DFT results

According to PBEsol, a freestanding sheet of NbSeS (remark: doubtful: it includes the strain energy of another functional's geometry) has a ΔH_f of -1.0 eV atom⁻¹.
According to rigid-ion Morse (force field), cubic SrSnO₃ (external pressure of 16 GPa) has a cell volume per atom of 12 Å³/atom. Experimentally, SrSnO3 (Pnma) at ambient pressure has a volume of 13.13 Å³/atom (diffraction).
According to PBE, ScGa₂AlN₄ (P4̄2m) has a theoretical energy band gap of 2.4 eV.
At the LDA level, MoNb2CN2 (P-6m2) shows an electronic density of states near the Fermi level (within about 0.2 eV) of 0.306 states/eV per atom.
At the PBEsol level, 2H-AlN shows a crystal density of 3.248 g/cm^3, a mean nearest-neighbour distance of 1.893 angstrom, a lattice constant a of 3.115 angstrom, a cell parameter along the c axis of 4.989 angstrom and an average nearest-neighbor distance at the 4-coordinate N site of 1.896 angstrom. When AlN (P63mc) is measured, the density is 3.3 g/cm³ (wurtzite, 298 K) and a = 3.11, c = 4.97 Å (wurtzite).
At the HSE06 level, a freestanding sheet of PbBi₂Te₄ shows a theoretical energy band gap of 1.5 eV.
According to MACE-MPA-0 (machine-learned potential), Pd₆GeBi (R3̄m) (ε_biax = +1.5% in the (0001) plane) has a cell volume per atom of 17 Å³/atom.
According to PBEsol, Pb2ZrSnO6 (Amm2) (-0.75% biaxial strain in the (100) plane) has a m_h* (harmonic average over directions) of 0.604 m_0, a strain energy per atom of 1.607 meV/atom and a mean biaxial stress (tension positive) of -2.240 GPa.
At the PBE+D3(BJ) level, MoReS₃Se (P3m1) (ε_biax = -3% in the (0001) plane) shows a strain perpendicular to the (0001) plane of 2.171 %.
According to SevenNet-l3i5 (machine-learned potential), PbSi2CGe2 (Imm2) has a ΔH_f of 0.3 eV atom⁻¹.
At the PBEsol+U level, FePI (Pmn2₁) shows a cell volume per atom of 17 Å³/atom.
According to SevenNet-l3i5 (machine-learned potential), AlIn₂GaO₆ (R3) has a cell volume per atom of 11 Å³/atom.
According to PBE, Hg₂Re₂O₇ (Fd3̄m) has an electronic density of states near the Fermi level (within about 0.4 eV) of 0.556 states/eV per atom, a spin polarization ratio near the Fermi energy of -0.40 % and a maximum local spin moment of 0.531 μB.
At the PBE level, RuCoPt₂Si₈ (P2/m) (external pressure of 2.5 GPa) shows a theoretical energy band gap of 0.0 eV.
According to PBE, cubic ZnS (ε_biax = +3% in the (001) plane) has a strain energy per atom of 9.569 meV/atom and a mean biaxial stress (tension positive) of 2.444 GPa.
According to PBE, ZrTiSi₂ (Pmn2₁) (ε_biax = +1% in the (001) plane) has a distance from silicon to the furthest atom in its first coordination sphere of 2.959 angstrom and a strain perpendicular to the (001) plane of -0.505 %.